formula	symmetry	system	theory	remark	result	experiment
AgHgSBr	Pmma	-	r2SCAN+D3	-	theoretical band gap 1.66 eV	-
colquiriite AlCaLiF6	-	-	HSE06	-	formation energy -3.74 eV per atom	-
Be3Cr2B	P63/mmc	spin-unpolarized	r2SCAN	-	density 4.85 g/cm³; cohesive energy 4.31 eV/atom; states at Fermi level 0.34 per eV per atom	-
TcAlLiO4	Imm2	-	r2SCAN	-	density 4.77 g/cm³; energy above competing phases 82 meV/atom; cohesive energy 5.58 eV/atom	-
CaLaNiO4	P4/mmm	-	r2SCAN	the magnetic order is undecided	magnetic moment 0.14 μB per atom	-
CsAuCl2	P4/mmm	-	r2SCAN+rVV10	-	density 4.47 g/cm³; cohesive energy 3.09 eV/atom	-
FeP2O6	I-42m	-	r2SCAN	the magnetic order is undecided	magnetic moment 0.44 μB per atom	-
Cr3PbNa3O8	R-3m	-	r2SCAN+U	-	volume 11.7 Å³ per atom	-
Ru8SrNaO16	P4/m	-	r2SCAN	-	largest atomic moment 0.25 μB; magnetisation 0.11 T; size of the spin polarisation at Fermi level 46 %; lead of parallel spins over the best other order 7 meV per magnetic atom	-
Tl2MgAc	Fm-3m	-	r2SCAN	-	volume 29.7 Å³ per atom	-
AgCs2I	Fm-3m	-	HSE06	-	theoretical band gap 2.35 eV	-
Co2MnTaAs2	P21/m	-	PBE	-	formation energy -0.32 eV per atom	-
PdSrSi3	I4mm	-	r2SCAN	-	formation energy -0.53 eV per atom	-
CrMgRb2F6	P4/mmm	-	HSE06	-	narrowing of the HSE06 gap on aligning the spins 1.31 eV; HSE06 gap with parallel spins 2.52 eV	-
BaTaVN4	I-4	no spin	r2SCAN	-	formation energy -1.23 eV per atom	-
hexagonal LaBr3	-	-	HSE06	-	theoretical band gap 4.64 eV	band gap 5.9 eV
Ta2Ru	I4/mmm	-	r2SCAN	-	formation energy -0.34 eV per atom	-
FeMnPb2O6	I4mm	-	r2SCAN+rVV10	-	density 8.78 g/cm³; cohesive energy 4.72 eV/atom; states at Fermi level 0.34 per eV per atom	-
VMnB8	C2/m	-	r2SCAN	-	magnetic moment 0.00 μB per atom	-
ordered HgI0.5Br0.5	I4mm	-	r2SCAN+D4	-	density 7.51 g/cm³; energy above competing phases 4 meV/atom	-
Cr2S2Br	Pnma	-	r2SCAN	-	volume 20.1 Å³ per atom	-
NbAu3Te4	P-43m	-	r2SCAN+rVV10	-	volume 29.9 Å³ per atom	-
AlNb2Ti2C3	P63/mmc	-	r2SCAN	-	formation energy -0.75 eV per atom	-
IrRb2F6	P-3m1	-	r2SCAN	-	volume 16.2 Å³ per atom	volume 16.45 Å³/atom (296 K, diffraction)
NbCrBa2O6	Fm-3m	-	PBE	-	formation energy -2.71 eV per atom	-
Ba3GeSi2O9	Amm2	-	r2SCAN	-	volume 17.2 Å³ per atom	-
MgAc2Sb4	P-4m2	-	r2SCAN+rVV10	-	magnetic moment 0.00 μB per atom	-
Co3Se4O10Cl2	C2/m	-	r2SCAN+U	-	theoretical band gap 3.24 eV	-
Zn3Cs2TeS3	Cc	-	r2SCAN+rVV10	-	formation energy -1.08 eV per atom	-
Ti2CBi	P63/mmc	-	r2SCAN	-	density 8.27 g/cm³; cohesive energy 5.43 eV/atom; states at Fermi level 0.75 per eV per atom	-
K2Te3	Pnma	-	r2SCAN+rVV10	-	shear modulus 10 GPa; Young's modulus 25 GPa	-
elpasolite YNaCs2Cl6	-	-	HSE06	-	theoretical band gap 6.51 eV	-